Computed values

ScN, (001)-oriented film, about 11 Å thick, with In for the outermost Sc by revPBE -> calculated lowest direct band-gap energy E_dir 0.369 eV
LiSr2ReO6 [I4/m], (100) surface, 11.0 Å film by DFT (PBEsol) -> calculated lowest direct band-gap energy E_dir 0.689 eV
argutite (GeO2), (101) facet, 9.7 Å film by DFT (PBE) -> calculated lowest direct band-gap energy E_dir 1.582 eV; vs expt.: bulk GeO2 (rutile, P42/mnm): band gap = 4.6 eV (single crystal, spectroscopic ellipsometry)
GeSb2STe3 [R3m] by hybrid DFT (HSE06) (remark: doubtful: the step to a band edge, which was taken from another method's bands, may not hold here) -> calculated lowest direct band-gap energy E_dir 0.198 eV
In3PAs2 [P3m1] by hybrid DFT (HSE06) -> calculated lowest direct band-gap energy E_dir 0.746 eV; vs expt.: In3PAs2 (alloy, F-43m): band gap = 0.7 eV (0 K, transmission edge and photoluminescence)
Ba2HfO4(001) [I4/mmm], 6.8 Å film by DFT (LDA) (remark: doubtful) -> calculated lowest direct band-gap energy E_dir 3.278 eV
ordered Zr0.25Hf0.75O2 [Cmmm] by HSE06@PBE -> calculated lowest direct band-gap energy E_dir 5.698 eV
Tl3As5O9 [P31m], nanosheet, 1 layer by SCAN -> calculated lowest direct band-gap energy E_dir 2.398 eV
MoSeTe [P-3m1], nanosheet, 2 layers by HSE06@PBE -> calculated lowest direct band-gap energy E_dir 1.863 eV
CdHgSe2 [P3m1], (11-20) surface, 8.8 Å film by DFT (PBE) -> calculated lowest direct band-gap energy E_dir 1.041 eV
AlSb(110) [F-43m], 8.7 Å film by DFT (PBEsol) -> calculated lowest direct band-gap energy E_dir 1.152 eV; vs expt.: bulk AlSb (zincblende, F-43m): smallest direct gap = 2.3 eV (0 K, at zone centre)
BiSb3Se2Te4 [Cm] by r2SCAN+D4 (remark: doubtful: the gap is so narrow that the bands may be crossed or inverted) -> calculated lowest direct band-gap energy E_dir 0.065 eV